Simulation summary

At the SevenNet-l3i5+D3(BJ) (machine-learned potential) level, NaMgBiI6 (space group P312) shows an elastic constant C44 of 6.94 GPa, a Poisson's ratio (Hill average) of 0.338, a longitudinal speed of sound in a polycrystal of 2.456 km/s, a transverse speed of sound in a polycrystal of 1.214 km/s and an elastic Debye temperature of 120.7 K.
According to MACE-MPA-0 (machine-learned potential), NdMgPO (space group R-3m) has an elastic constant C44 of 61.98 GPa, a Poisson's ratio (Hill average) of 0.259, a longitudinal speed of sound in a polycrystal of 5.748 km/s, a transverse speed of sound in a polycrystal of 3.279 km/s and an elastic Debye temperature of 407.7 K.
At the PET-OMat-S (machine-learned potential) level, FeCuO3 (space group R-3) shows an elastic constant C44 of 79.47 GPa, a Poisson's ratio (Hill average) of 0.312, a longitudinal speed of sound in a polycrystal of 7.095 km/s, a transverse speed of sound in a polycrystal of 3.708 km/s and an elastic Debye temperature of 569.9 K.
At the MACE-MPA-0 (machine-learned potential) level, YMn2Co2 (space group I4/mmm) (remark: not the ground state) shows an elastic constant C44 of 53.73 GPa, a Poisson's ratio (Hill average) of 0.274, a longitudinal speed of sound in a polycrystal of 4.481 km/s, a transverse speed of sound in a polycrystal of 2.498 km/s and an elastic Debye temperature of 331.8 K.
At the MACE-MPA-0 (machine-learned potential) level, LaIrFeB2 (space group I-4m2) shows an elastic constant C44 of 43.48 GPa, a Poisson's ratio (Hill average) of 0.260, a longitudinal speed of sound in a polycrystal of 4.534 km/s, a transverse speed of sound in a polycrystal of 2.581 km/s and an elastic Debye temperature of 349.0 K.
At the PET-MAD-S 1.6 (machine-learned potential) level, HfTiC (space group P4/nmm) shows an elastic constant C44 of 129.6 GPa, a Poisson's ratio (Hill average) of 0.230, a longitudinal speed of sound in a polycrystal of 5.759 km/s, a transverse speed of sound in a polycrystal of 3.409 km/s and an elastic Debye temperature of 478.7 K.
At the MACE-MPA-0 (machine-learned potential) level, ZrCoGe2 (space group P4/nmm) shows an elastic constant C44 of 88.40 GPa, a Poisson's ratio (Hill average) of 0.253, a longitudinal speed of sound in a polycrystal of 5.588 km/s, a transverse speed of sound in a polycrystal of 3.215 km/s and an elastic Debye temperature of 419.9 K.
According to PET-OMat-S (machine-learned potential), Co2WSi3 (space group P-4m2) has an elastic constant C44 of 82.98 GPa, a Poisson's ratio (Hill average) of 0.315, a longitudinal speed of sound in a polycrystal of 6.304 km/s, a transverse speed of sound in a polycrystal of 3.275 km/s and an elastic Debye temperature of 456.4 K.
According to PET-OMat-S (machine-learned potential), TaCo2Al5 (space group I4/mmm) has an elastic constant C44 of 101.7 GPa, a Poisson's ratio (Hill average) of 0.228, a longitudinal speed of sound in a polycrystal of 6.392 km/s, a transverse speed of sound in a polycrystal of 3.793 km/s and an elastic Debye temperature of 520.4 K.
At the PET-OMat-S (machine-learned potential) level, Fe6NO (space group R-3) shows an elastic constant C44 of 27.75 GPa, a Poisson's ratio (Hill average) of 0.325, a longitudinal speed of sound in a polycrystal of 4.461 km/s, a transverse speed of sound in a polycrystal of 2.273 km/s and an elastic Debye temperature of 320.5 K.
According to PBEsol, Hf2Pt6C (space group Fm-3m) (constrained to the Hf2Rh6C lattice) (remark: doubtful) has an elastic constant C44 of -186.3 GPa.
According to HSE06, IrCo (space group Pm-3m) (constrained to the IrAl lattice) has an elastic constant C44 of 183.1 GPa, a largest spin moment on one atom of 2.430 μB, a Poisson's ratio (Hill average) of 0.301, a longitudinal speed of sound in a polycrystal of 5.160 km/s, a transverse speed of sound in a polycrystal of 2.754 km/s and an elastic Debye temperature of 386.8 K.
According to MACE-MPA-0+D3(BJ) (machine-learned potential), In2AsPO6 (space group R3m) has an elastic constant C44 of 5.23 GPa, a Poisson's ratio (Hill average) of 0.435, a longitudinal speed of sound in a polycrystal of 4.525 km/s, a transverse speed of sound in a polycrystal of 1.536 km/s and an elastic Debye temperature of 207.5 K.
According to EAM (force field), D022 titanium trialuminide (space group I4/mmm) (remark: doubtful: it relaxed to a cell whose proportions differ from the given one's by over 8%) has an elastic constant C44 of 24.45 GPa, a Poisson's ratio (Hill average) of 0.316, a longitudinal speed of sound in a polycrystal of 4.922 km/s, a transverse speed of sound in a polycrystal of 2.552 km/s and an elastic Debye temperature of 330.3 K. In experiments on it, the C44 is 92 GPa (tetragonal, single crystal), the Poisson's ratio is 0.18 and the Debye temperature is 681 K (single crystal, 295 K, from elastic constants, ultrasonic velocities).
At the r²SCAN+rVV10 level, Rb (rubidium) (space group Im-3m) shows an elastic constant C44 of 1.83 GPa and a Poisson's ratio (Hill average) of 0.334. Experimentally, it has a C44 of 1.71 GPa (cubic, single crystal, 170 K) and a Poisson's ratio of 0.292 (bcc).
At the MACE-MPA-0 (machine-learned potential) level, CoPt5Zn4 (space group P4/mmm) shows an elastic constant C44 of 82.06 GPa, a Poisson's ratio (Hill average) of 0.329, a longitudinal speed of sound in a polycrystal of 4.357 km/s, a transverse speed of sound in a polycrystal of 2.199 km/s and an elastic Debye temperature of 302.2 K.
According to SevenNet-0 (machine-learned potential), Ta2Ru4NiRh (space group P4/mmm) has an elastic constant C44 of 29.67 GPa, a Poisson's ratio (Hill average) of 0.427, a longitudinal speed of sound in a polycrystal of 4.812 km/s, a transverse speed of sound in a polycrystal of 1.714 km/s and an elastic Debye temperature of 237.7 K.
According to PET-MAD-S 1.6 (machine-learned potential), Sr4ZnCd (space group P4/nmm) has an elastic constant C44 of 13.19 GPa, a Poisson's ratio (Hill average) of 0.202, a longitudinal speed of sound in a polycrystal of 3.001 km/s, a transverse speed of sound in a polycrystal of 1.834 km/s and an elastic Debye temperature of 177.7 K.
According to PET-OMat-S (machine-learned potential), IrRu3Ge4 (space group R3) has an elastic constant C44 of 44.87 GPa, a Poisson's ratio (Hill average) of 0.349, a longitudinal speed of sound in a polycrystal of 4.580 km/s, a transverse speed of sound in a polycrystal of 2.208 km/s and an elastic Debye temperature of 300.9 K.
At the MACE-MPA-0 (machine-learned potential) level, SrAl6Zn4 (space group P-6m2) shows an elastic constant C44 of 31.03 GPa, a Poisson's ratio (Hill average) of 0.312, a longitudinal speed of sound in a polycrystal of 4.707 km/s, a transverse speed of sound in a polycrystal of 2.459 km/s and an elastic Debye temperature of 312.9 K.
According to PET-OMAD-S (machine-learned potential), CaTaN2 (space group I41/amd) has an elastic constant C44 of 74.20 GPa, a Poisson's ratio (Hill average) of 0.256, a longitudinal speed of sound in a polycrystal of 6.472 km/s, a transverse speed of sound in a polycrystal of 3.706 km/s and an elastic Debye temperature of 540.8 K.
At the PET-OMat-S (machine-learned potential) level, CaAuHg3 (space group I4mm) shows an elastic constant C44 of 10.86 GPa and a Poisson's ratio (Hill average) of 0.387.
According to PBEsol, NbW4V5 (space group P4/mmm) has an elastic constant C44 of 42.86 GPa, a Poisson's ratio (Hill average) of 0.389, a longitudinal speed of sound in a polycrystal of 5.075 km/s, a transverse speed of sound in a polycrystal of 2.165 km/s and an elastic Debye temperature of 299.7 K.
At the SOGGA level, InGa3P3Sb (space group P3m1) shows an elastic constant C44 of 30.14 GPa, a Poisson's ratio (Hill average) of 0.282, a Vickers hardness (empirical estimate) of 5.288 GPa, a longitudinal speed of sound in a polycrystal of 4.890 km/s, a transverse speed of sound in a polycrystal of 2.693 km/s and an elastic Debye temperature of 313.5 K.
At the MACE-MPA-0 (machine-learned potential) level, Zr2MoSiC4 (space group P3m1) shows an elastic constant C44 of 26.08 GPa, a Poisson's ratio (Hill average) of 0.387, a longitudinal speed of sound in a polycrystal of 6.390 km/s, a transverse speed of sound in a polycrystal of 2.742 km/s and an elastic Debye temperature of 381.3 K.
At the SevenNet-l3i5 (machine-learned potential) level, Fe6CoNi3 (space group P4mm) shows an elastic constant C44 of 128.9 GPa, a Poisson's ratio (Hill average) of 0.196, a longitudinal speed of sound in a polycrystal of 4.759 km/s, a transverse speed of sound in a polycrystal of 2.926 km/s and an elastic Debye temperature of 427.0 K.
At the EAM (force field) level, Ag6Pd (space group R-3) shows an elastic constant C44 of 28.44 GPa, a Poisson's ratio (Hill average) of 0.357, a longitudinal speed of sound in a polycrystal of 3.749 km/s, a transverse speed of sound in a polycrystal of 1.766 km/s and an elastic Debye temperature of 231.6 K.
According to MACE-MPA-0 (machine-learned potential), TiC (titanium carbide) (space group P-6m2) (remark: doubtful: the cell is unstable against strain in DFT) has an elastic constant C44 of 5.85 GPa and a Poisson's ratio (Hill average) of 0.429. Experiment gives TiC (Fm-3m) a Poisson's ratio of 0.19.
According to MACE-MPA-0 (machine-learned potential), Y2CuO4 (space group I4/mmm) has an elastic constant C44 of 25.73 GPa, a Poisson's ratio (Hill average) of 0.333, a longitudinal speed of sound in a polycrystal of 6.299 km/s, a transverse speed of sound in a polycrystal of 3.154 km/s and an elastic Debye temperature of 451.0 K.
At the MACE-MPA-0 (machine-learned potential) level, Mg4SnSe5 (space group R-3m) shows an elastic constant C44 of 39.16 GPa, a Poisson's ratio (Hill average) of 0.254, a longitudinal speed of sound in a polycrystal of 4.788 km/s, a transverse speed of sound in a polycrystal of 2.750 km/s and an elastic Debye temperature of 323.0 K.
At the PET-OMat-S (machine-learned potential) level, WRh2Al (space group P4/mmm) shows an elastic constant C44 of 164.3 GPa, a Poisson's ratio (Hill average) of 0.260, a longitudinal speed of sound in a polycrystal of 5.880 km/s, a transverse speed of sound in a polycrystal of 3.348 km/s and an elastic Debye temperature of 457.6 K.
At the LDA level, B2 PdCu (space group Pm-3m) shows an elastic constant C44 of 107.1 GPa and a Poisson's ratio (Hill average) of 0.375.